| formula | space group | case | measured | method | remark | highest optical phonon frequency at Γ [1/cm] |
|---|---|---|---|---|---|---|
| GeSi5 | Pmma, orthorhombic | - | - | PBE | without LO-TO splitting | 492 |
| O6ThTi2 | C2/c, monoclinic | -1% [010] uniaxial strain | unstrained O6ThTi2 (brannerite (monoclinic), C2/m): highest zone-centre phonon 765 cm⁻¹ (ceramic, Raman spectroscopy) | PBEsol | without LO-TO splitting | 722 |
| alpha-GeTe | R3m, rhombohedral | - | highest zone-centre phonon 122 cm⁻¹ (rhombohedral, A1 mode, Raman) | PBE | without LO-TO splitting | 135 |
| IrO2 | P42/mnm | -2% uniaxial strain along [001] | unstrained IrO2 (rutile, P42/mnm): highest zone-centre phonon 752 cm⁻¹ (A1g, highest of Raman-active modes only, Raman scattering) | r2SCAN | without LO-TO splitting | 754 |
| tetragonal BaO3Ti | - | -1% [100] uniaxial strain | unstrained BaO3Ti (P4mm): highest zone-centre phonon 519 cm⁻¹ (polycrystal, Raman) | rigid-ion Morse (force field) | doubtful; without LO-TO splitting | 651 |
| Mo2CoNiSi8 | P2/m | - | - | PET-OMat-S (machine-learned potential) | without LO-TO splitting | 438 |
| F8HgMg3 | Pmmm, orthorhombic | - | - | SevenNet-l3i5+D3(BJ) (machine-learned potential) | without LO-TO splitting | 590 |
| HfO4Zr | Pc, monoclinic | biaxially strained by -0.8% in the (001) plane | - | PBEsol | without LO-TO splitting | 728 |
| cubic AuBiCa | - | - | - | r2SCAN | without LO-TO splitting | 176 |
| AsIn2P | P-4m2, tetragonal | biaxially strained by -1% in the (100) plane | - | LDA | without LO-TO splitting | 311 |
| Ge3Si | P-6m2, hexagonal | +2% [0001] uniaxial strain, lateral dimensions fixed | - | PET-OMAD-S (machine-learned potential) | without LO-TO splitting | 425 |
| rock-salt CNb | - | - | zone-centre TO phonon 567 cm⁻¹ (zone-centre optical mode, TO and LO not distinguished) | PBE | without LO-TO splitting | 509 |
| ITl | - | 2D slab, in-plane strain: +1.5%, biaxial | - | LDA | without LO-TO splitting | 97 |
| Al3As2Sb | P3m1, trigonal | - | - | PET-OMAD-S (machine-learned potential) | without LO-TO splitting | 354 |
| AuLaO2 | R-3m, rhombohedral | at p = 10 GPa | - | r2SCAN | without LO-TO splitting | 697 |
| Sn3C2Si | P3m1 | - | - | MACE-MPA-0 (machine-learned potential) | without LO-TO splitting | 865 |
| HfO8V3 | Immm, orthorhombic | - | - | PBE | without LO-TO splitting | 725 |
| AlGaP2 | P3m1, trigonal | - | - | PBEsol | without LO-TO splitting | 436 |
| beta-N4Si3 | - | - | highest zone-centre phonon 1047 cm⁻¹ (Raman) | r2SCAN | without LO-TO splitting | 1069 |
| Co3NiAl4 | R3 | - | - | EAM (force field) | without LO-TO splitting | 326 |
| Ba2O9SrZr3 | P-3m1, trigonal | - | - | SevenNet-l3i5 (machine-learned potential) | without LO-TO splitting | 792 |
| C2NbSi | P6_3mc, hexagonal | - | - | PET-OMat-S (machine-learned potential) | without LO-TO splitting | 715 |
| C2Ge4PbSi5 | Pm, monoclinic | - | - | GFN1-xTB (tight binding) | without LO-TO splitting | 724 |
| La2NiO6Ti | P4/mmm, tetragonal | - | - | PET-OMat-S (machine-learned potential) | without LO-TO splitting | 703 |